{"formula": "beta-strontium bromide", "xc": "GW (G₀W₀@PBEsol)", "calculated min. direct gap [eV]": 6.661}
{"formula": "rhombohedral aluminum fluoride", "case": "at 10 GPa", "xc": "mBJ", "calculated min. direct gap [eV]": 11.83, "experiment": "AlF3 (R-3c) at ambient pressure: band gap = 11.0 eV (approximate value)"}
{"formula": "rock-salt lead selenide", "case": "-2% uniaxial strain parallel to [001]", "xc": "WC", "remark": "doubtful: the gap is so narrow that the bands may be crossed or inverted", "calculated min. direct gap [eV]": 0.087, "experiment": "unstrained PbSe (rocksalt, Fm-3m): smallest direct gap = 0.29 eV (300 K)"}
{"formula": "zinc-blende ZnO", "case": "(001) in-plane biaxial strain of +2%", "xc": "GW (G₀W₀@PBE)", "calculated min. direct gap [eV]": 1.697, "experiment": "unstrained ZnO (zinc blende, F-43m): band gap = 3.27 eV"}
{"formula": "Al4PAsSb2", "sg": "I-42m", "xc": "HSE06@PBE", "calculated min. direct gap [eV]": 1.264}
{"formula": "trigonal YScGaN₃", "sg": "P3m1", "case": "in the unit cell of YScInN₃", "xc": "WC", "calculated min. direct gap [eV]": 1.846}
{"formula": "rhombohedral MgZnSe₂", "sg": "R-3m", "xc": "GLLB-SC", "calculated min. direct gap [eV]": 1.562}
{"formula": "wurtzite magnesium selenide", "sg": "P6₃mc", "xc": "GGA-PBE", "calculated min. direct gap [eV]": 2.569, "experiment": "MgSe (zincblende, F-43m): band gap = 4.0 eV"}
{"formula": "Pb3CdTe4", "sg": "R-3m", "xc": "GGA-PBEsol", "calculated min. direct gap [eV]": 0.669}
{"formula": "tetragonal Ge₂Si", "sg": "I4₁/amd", "xc": "optB86b-vdW", "calculated min. direct gap [eV]": 0.526}
{"formula": "delafossite silver indium oxide", "case": "+1% equibiaxial strain in (0001), other strain components zero", "xc": "GGA-PBE", "calculated min. direct gap [eV]": 1.030, "experiment": "unstrained AgInO2 (3-layer polytype, R-3m): smallest direct gap = 3.0 eV (powder, diffuse reflectance)"}
{"formula": "3C-silicon carbide", "xc": "HSEsol", "calculated min. direct gap [eV]": 5.698, "experiment": "smallest direct gap = 6.0 eV (cubic, 300 K)"}
{"formula": "GaP (gallium phosphide)", "case": "(001) in-plane biaxial strain of -1%", "xc": "HSE06@PBE", "calculated min. direct gap [eV]": 2.857, "experiment": "unstrained GaP (sphalerite, F-43m): smallest direct gap = 2.9 eV"}
{"formula": "CdTe (cadmium telluride)", "case": "+2% equibiaxial strain in (001), other strain components zero", "xc": "GW (G₀W₀@PBEsol)", "calculated min. direct gap [eV]": 1.131, "experiment": "unstrained CdTe (F-43m): band gap = 1.44 eV"}
{"formula": "PbSb2O6-type SrSb2O6", "sg": "P-31m", "xc": "GGA-PBEsol", "calculated min. direct gap [eV]": 3.237}
{"formula": "tetragonal MgZn₂O₃", "sg": "I-4m2", "case": "+2% equibiaxial strain in (100), other strain components zero", "xc": "HSE06@PBE", "calculated min. direct gap [eV]": 3.075, "experiment": "MgZn2O3 (alloy, P63mc): band gap = 3.99 eV (film, optical transmission)"}
{"formula": "trigonal Zn₂STe", "sg": "P3m1", "xc": "GGA-PBEsol", "calculated min. direct gap [eV]": 0.228}
{"formula": "cubic MgTe (magnesium telluride)", "sg": "F-43m", "xc": "HSE06@PBE", "calculated min. direct gap [eV]": 3.231, "experiment": "band gap = 3.4 eV (zincblende, direct, low temperature)"}
{"formula": "alpha-GeTe", "sg": "R3m", "case": "at 4 GPa", "xc": "GGA-PBEsol", "remark": "doubtful: the gap is so narrow that the bands may be crossed or inverted", "calculated min. direct gap [eV]": 0.144}
{"formula": "AlAs (aluminum arsenide)", "case": "[111] axis strained by +1%, remaining dimensions unchanged", "xc": "GW (G₀W₀@PBE)", "calculated min. direct gap [eV]": 2.865, "experiment": "unstrained AlAs (F-43m): smallest direct gap = 3.1 eV (300 K, at Gamma)"}
{"formula": "GaAlAs2", "sg": "P-4m2", "xc": "LDA", "calculated min. direct gap [eV]": 1.109}
{"formula": "rhombohedral GaBO₃ (gallium borate)", "sg": "R-3c", "case": "in the unit cell of LuBO₃", "xc": "GGA-PBEsol", "calculated min. direct gap [eV]": 1.340}
{"formula": "CaCN2", "sg": "R-3m", "xc": "HSE06@PBE", "calculated min. direct gap [eV]": 5.591}
{"formula": "zinc-blende GaSb", "sg": "F-43m", "xc": "B3LYP", "calculated min. direct gap [eV]": 1.006, "experiment": "band gap = 0.73 eV (zinc blende, 300 K, direct)"}
{"formula": "rhombohedral CaGeO₃ (calcium metagermanate)", "sg": "R-3c", "xc": "HSE06@PBE", "calculated min. direct gap [eV]": 4.647}
{"formula": "ZnTe", "sg": "F-43m", "case": "+0.5% biaxial strain in the (111) plane", "xc": "HSE06@PBE", "calculated min. direct gap [eV]": 2.136, "experiment": "unstrained ZnTe (cubic, F-43m): band gap = 2.2 eV (298 K)"}
{"formula": "cubic aluminum phosphide", "xc": "GW (G₀W₀@PBE)", "calculated min. direct gap [eV]": 4.221, "experiment": "smallest direct gap = 3.55 eV (300 K)"}
{"formula": "KLiTe", "sg": "P4/nmm", "case": "+2% uniaxial strain along [001], other dimensions held", "xc": "HSE06", "calculated min. direct gap [eV]": 3.148}
{"formula": "β-Li3N", "sg": "P63/mmc", "case": "-3% uniaxial strain along [1-100]", "xc": "PBE+D4", "calculated min. direct gap [eV]": 2.211}
{"formula": "GaAlN2", "sg": "R3m", "case": "-1.6% biaxial strain in the (0001) plane", "xc": "rev-vdW-DF2", "calculated min. direct gap [eV]": 2.720}
{"formula": "CaAl2Si2-type BaCd₂As₂", "sg": "P-3m1", "xc": "HSE06@PBE", "calculated min. direct gap [eV]": 0.947, "experiment": "band gap = 0.73 eV (powder, photoluminescence)"}
{"formula": "cooperite (platinum(II) sulfide)", "xc": "revTPSS", "calculated min. direct gap [eV]": 0.543, "experiment": "optical gap = 0.8 eV (tetragonal, B17, polycrystal)"}